Computed values

At the PBE0 level, zinc disulfide (Pa-3, cubic) shows an E<sub>form</sub> of -0.50 eV atom⁻¹.
At the r2SCAN level, Na2MoO4 (Fd-3m) shows an E<sub>form</sub> of -2.23 eV atom⁻¹. In the lab, it shows a formation enthalpy of -368 kcal/mol (298 K).
According to PBE0, wurtzite silver(I) iodide has an E<sub>form</sub> of -0.43 eV atom⁻¹. When it is measured, the formation enthalpy is -62 kJ/mol (at 298 K, from a thermochemical table).
According to revPBE, CeNi<sub>2</sub>Al<sub>3</sub> (P6/mmm, hexagonal) has an E<sub>form</sub> of -0.60 eV atom⁻¹.
According to PBE0, C15 YIr<sub>2</sub> has an E<sub>form</sub> of -0.88 eV atom⁻¹. Measurements on it find a formation enthalpy of -178 kJ/mol (give or take 0.029, by direct-synthesis calorimetry).
At the HSE06+D3 level, strontium indate (Pnma, orthorhombic) shows an E<sub>form</sub> of -2.14 eV atom⁻¹.
According to PBEsol, Pb<sub>2</sub>Nb<sub>2</sub>O<sub>3</sub>(SeO<sub>3</sub>)<sub>4</sub> (C2/c, monoclinic) has an E<sub>form</sub> of -1.51 eV atom⁻¹.
At the r²SCAN+D3 level, strontium magnesium fluoride (P2<sub>1</sub>, monoclinic) shows an E<sub>form</sub> of -4.05 eV atom⁻¹.
At the vdW-DF-cx level, B1 potassium iodide shows an E<sub>form</sub> of -1.52 eV atom⁻¹. When it is measured, the formation enthalpy is -327.6 kJ/mol (NaCl type, 298 K).
According to optB88-vdW, CaZn2 (Imma) has an E<sub>form</sub> of -0.38 eV atom⁻¹. In experiments on it, the formation enthalpy is -22.5 kcal/mol (298 K).
According to r²SCANh, tetragonal scheelite bismuth orthovanadate has an E<sub>form</sub> of -2.10 eV atom⁻¹.
According to B3LYP, HfAg (P4/nmm, tetragonal) has an E<sub>form</sub> of -0.10 eV atom⁻¹.
At the HSE06 level, Mn<sub>4</sub>Nb<sub>2</sub>O<sub>9</sub> (P-3c1, trigonal) shows an E<sub>form</sub> of -2.37 eV atom⁻¹.
At the PBE0 level, terbium tetraboride (P4/mbm, tetragonal) shows an E<sub>form</sub> of -0.66 eV atom⁻¹.
According to revTPSS, SrHfO3 (Pnma) has an E<sub>form</sub> of -3.40 eV atom⁻¹. In the lab, it shows a formation enthalpy of -1784 kJ/mol (298 K, Kubaschewski's thermochemical tables).
According to PBE, half-Heusler niobium iron antimonide has an E<sub>form</sub> of -0.34 eV atom⁻¹.